First-principles data

When RbK2LaCl6 in R3 (+4.5% uniaxial strain along [0001]) is calculated with DFT-PBEsol (remark: without LO-TO splitting), the highest-frequency Γ mode without LO–TO splitting is 241 1/cm. We ran DFT-r2SCAN on nickel monosilicide (NiSi) in Pmmn, #59 (under +3% shear between [010] and [100]) (remark: without LO-TO splitting) and found that its highest-frequency Γ mode without LO–TO splitting is 423 1/cm. Measurements on NiSi (Pnma) find a highest zone-centre phonon of 398 cm⁻¹ (film, Raman scattering at room temperature). We ran DFT-PBEsol on PbLaO2F in P21/m, #11 (remark: without LO-TO splitting) and found that its highest-frequency Γ mode without LO–TO splitting is 476 1/cm. When gallium(III) telluride (Ga2Te3) in I41md, #109 (ε_biax = +1.5% in the (001) plane) is calculated with DFT-r2SCAN (remark: without LO-TO splitting), the highest-frequency Γ mode without LO–TO splitting is 249 1/cm. When Sc4La3BiO12 in P1, #1 is calculated with DFT-PBEsol (remark: without LO-TO splitting), the highest-frequency Γ mode without LO–TO splitting is 683 1/cm. We ran SevenNet-l3i5 (machine-learned potential) on LiAg4Cl5 in I4/m (remark: without LO-TO splitting) and found that its highest-frequency Γ mode without LO–TO splitting is 197 1/cm. We ran MACE-MPA-0 (machine-learned potential) on TiTaMnIr in F-43m (remark: without LO-TO splitting) and found that its highest-frequency Γ mode without LO–TO splitting is 249 1/cm. We ran SevenNet-0 (machine-learned potential) on LaPdMnGe2 in I-4m2 (+2% biaxial strain in the (110) plane, other dimensions held) (remark: without LO-TO splitting) and found that its highest-frequency Γ mode without LO–TO splitting is 166 1/cm.